Computed values

Sr₂AlTaO₆ (space group P4/mmm); r2SCAN; average volume per atom 12.1 Å³/atom
NbOCl3 (space group P-421m), +2.4% uniaxial strain along [100]; r²SCAN+D3(BJ) (remark: doubtful); reciprocal of the direction-averaged inverse hole effective mass 3.192 m_e
rock-salt GeSe (space group Fm-3m); LDA; aggregate compressional wave velocity V_P 4.809 km/s; polycrystalline transverse sound velocity 2.896 km/s; Debye temperature from elastic constants 340.6 K
ordered Sn₁.₅Ge₁.₅As₄ (space group R3); SevenNet-l3i5 (machine-learned potential); bulk modulus B 26 GPa
Hf₂SiN₄ (space group I4̄2d); PET-OMAD-S+D3(BJ) (machine-learned potential); average volume per atom 11.9 Å³/atom
Zr₄Mo₂CN (space group P3̄m1); PBEsol (remark: doubtful: it includes the strain energy of another functional's geometry); formation energy from the elements -0.54 eV atom⁻¹
ordered Ga₁.₅Al₁.₅NP₂ (space group Cm); SevenNet-0+D3(BJ) (machine-learned potential); average volume per atom 17.3 Å³/atom
rock-salt LiH, +0.8% uniaxial strain along [111]; PBEsol+D3(BJ); strain energy 0.149 meV atom⁻¹; σ_uniaxial (tensile > 0) 0.886 GPa
Zr₂TiGeO₈ (space group Cm), +3% biaxial strain in the (100) plane, other dimensions held; r2SCAN; ⟨d_NN⟩ 1.912 Å; shortest bond length from Ti to its first coordination sphere 1.816 Å; maximum distance from Ti to its first-shell neighbors 2.535 Å
CuTe (space group F4̄3m); PBE; electronic density of states near the Fermi level (within about 0.2 eV) 0.782 states/eV per atom; mean Fermi velocity ⟨v_F⟩ 5.954 10⁵ m/s; Voigt–Reuss–Hill shear modulus 7.40 GPa; isotropic Young's modulus in the Voigt–Reuss–Hill (VRH) scheme 21.26 GPa; C11 60.25 GPa; C12 52.96 GPa
BiOBr (space group Pnma), +0.75% biaxial strain in the (001) plane; r2SCAN; ε(0) 26.4
L12 Ni₃Fe (space group Pm3̄m); PBE (remark: doubtful); mean Fermi velocity ⟨v_F⟩ 3.435 10⁵ m/s
Ba2H3NO6 (space group P-62m), +1% uniaxial strain along [0001]; PBEsol; ε(0) 10.0
SnWO₅ (space group Cm), +1.5% biaxial strain in the (001) plane; HSE06; calculated E_g 3.73 eV
Zr₂HfO₆ (space group I4/mmm), at 6 GPa; HSE06@PBE; calculated direct band gap 5.614 eV
K2ClBr (space group R-3m); PET-OMat-S (machine-learned potential); average volume per atom 35.1 Å³/atom
wurtzite GaP (space group P63mc); BLYP+D3 (remark: without LO-TO splitting); ω_max(Γ) 366 cm-1 [measured: GaP (zinc blende, F-43m): highest zone-centre phonon = 367.3 cm⁻¹ (300 K, Raman scattering)]
InGaNAs (space group Pmm2), -3% biaxial strain in the (100) plane, other dimensions held; PBEsol; ⟨d_NN⟩ 2.136 Å; shortest bond length from N to its first coordination sphere 2.013 Å; maximum distance from N to its first-shell neighbors 2.170 Å
rock-salt ZrN; TPSS; bulk modulus B 258 GPa [measured: bulk modulus = 216 GPa (single crystal, from measured single-crystal elastic constants)]
PbSnSSe (space group Amm2), -0.8% uniaxial strain along [100]; rev-vdW-DF2 (remark: doubtful); electron effective mass m* 0.22 m_e
Mg₆AlSn (space group P6̄m2); rev-vdW-DF2; electronic density of states near the Fermi level (within about 0.2 eV) 0.375 states/eV per atom
WNbSi₄ (space group I4₁/amd); MACE-MPA-0 (machine-learned potential) (remark: without LO-TO splitting); ω_max(Γ) 402 cm-1
L21 NiCo₂Ge; PBE (remark: doubtful: it includes the strain energy of another functional's geometry); formation energy from the elements -0.03 eV atom⁻¹
BaAg₂O₂ (space group P3̄m1); AM05 (remark: doubtful); electronic density of states near the Fermi level (within about 0.2 eV) 0.051 states/eV per atom